FeCo₁₀Ni [No. 25]
functional: HSEsol
DOS within ~0.4 eV of E_F: 0.329 states/eV per atom
spin polarization near the Fermi level: -37.69 %
largest local magnetic moment (spin contribution): 3.104 μ_B

Sc4SSe5 [C2/m], neutral Sc vacancy (next to 1 S and 5 Se), 30-atom cell, from the pure elements
functional: DFT (r2SCAN)
E_f: 6.43 eV

YPtNi [No. 157], iron-for-nickel substitution (next to 6 Pt and 3 Y), site fraction 1/9
functional: DFT (PBEsol)
DOS within ~0.4 eV of E_F: 0.765 states/eV per atom
spin polarization near the Fermi level: -16.64 %
net magnetic moment of the simulation cell (spin only): 2.714 μ_B
largest local magnetic moment (spin contribution): 2.617 μ_B

Ti₂In₅ [No. 127], (100) surface plane, 14.9 Å thick
functional: DFT (r2SCAN)
⟨d_NN⟩: 2.922 Å
slab thickness d between the centres of the outermost atoms: 14.19 Å
shortest interatomic distance d_min: 2.858 Å

A-type Tb₂O₃
functional: DFT (PBEsol)
average volume per atom: 13.4 Å³/atom
lab value: Tb2O3 (C2/m): volume = 14.19 Å³/atom (diffraction)

CrPt₉Ga₂ [No. 123], cadmium-for-gallium substitution, site fraction 1/8
functional: r²SCAN+rVV10
DOS within ~0.4 eV of E_F: 0.763 states/eV per atom
spin polarization near the Fermi level: 27.96 %
net magnetic moment of the simulation cell (spin only): 10.96 μ_B
largest local magnetic moment (spin contribution): 3.119 μ_B

CsMnVCl₆ [No. 149], neutral cesium self-interstitial, calculated in a cell of 27 atoms
functional: DFT (PBEsol)
DOS within ~0.4 eV of E_F: 0.426 states/eV per atom
spin polarization near the Fermi level: 100 %
net magnetic moment of the simulation cell (spin only): 22 μ_B
largest local magnetic moment (spin contribution): 4.442 μ_B

ordered In₀.₅Ga₀.₅P₀.₇₅Sb₀.₂₅ [No. 156], silicon-for-phosphorus substitution (site 1 of 3), site fraction 1/12
functional: WC
remark: doubtful: it includes the strain energy of another functional's geometry
energy of substitution: 1.18 eV